Calculated properties

## Mo2 Nb1 (P-3m1)
MACE-MPA-0 (machine-learned potential) results
atomic volume: 17.0 Å3/atom

## Li2InGaO4 (P2/m)
DFT (PBEsol) results
bulk modulus: 116 GPa

## Cd2 Li1 Ru1 (Fm-3m)
DFT (PBE) results
remark: doubtful
density of states within about 0.2 eV of the Fermi energy: 0.580 states/eV per atom

## Mn1 O3 Sr1 (Pm-3m)
RPBE results
remark: not the ground state
net spin moment: 0.61 Bohr magnetons per atom

## Zn3S2Te (P3m1)
optB88-vdW results
ΔEf: -0.78 eV atom⁻¹

## beta-FeP4, -3% biaxial strain in the (001) plane
DFT (PBEsol) results
unit-cell parameter a: 4.863 Å
lattice constant b: 9.999 Å
c lattice constant: 11.09 Å
D_calc: 4.427 g cm⁻³
average nearest-neighbor distance ⟨dNN⟩: 2.131 Å
shortest bond length from Fe to its first coordination sphere: 2.107 Å
experimental value: FeP4 (C2/c): a = 5.054, b = 10.407, c = 11.069 Å (crystal structure determination, on the paper's own axes); unstrained FeP4 (monoclinic, P21/c): density 4.13 g/cm³ (298 K, X-ray density)

## Ca3 Mn1 O4 (P4/mmm)
SevenNet-l3i5 (machine-learned potential) results
remark: not the ground state
atomic volume: 13.5 Å3/atom

## Ba2 O6 Sn1 Ti1 (Fm-3m), -2% biaxial strain in the (001) plane
rigid-ion Morse (force field) results
energy difference ΔE with respect to the unstrained lattice: 8.679 meV per atom
mean in-plane stress (negative in compression): -5.377 GPa

## ordered InP0.2As0.8 (I-4)
GFN1-xTB (tight binding) results
Hill shear modulus: 15.85 GPa
polycrystalline Young's modulus (Hill): 43.41 GPa
elastic constant C11: 72.76 GPa
elastic constant C12: 44.54 GPa
elastic constant C13: 48.61 GPa
elastic constant C33: 69.48 GPa

## antiperovskite Fe3NiN, -1.5% uniaxial strain along [110]
DFT (PBEsol) results
D_calc: 7.727 g cm⁻³
average nearest-neighbor distance ⟨dNN⟩: 2.008 Å
shortest bond length from Ni to its first coordination sphere: 2.598 Å
longest center-to-vertex distance in the Ni coordination polyhedron: 2.657 Å
average transverse strain: 0.493 %

## Ge1 Sb2 Se4, two-dimensional crystal
PBE+D2 results
remark: doubtful
E_vac − E_CBM: 4.75 eV

## Nb1 Te2, two-dimensional crystal
DFT (PBEsol) results
average nearest-neighbor distance ⟨dNN⟩: 2.786 Å
thickness d from the bottommost to the topmost atom: 3.689 Å
unit-cell parameter a: 3.617 Å
mean bond length between the Te site and its 3 nearest neighbours: 2.786 Å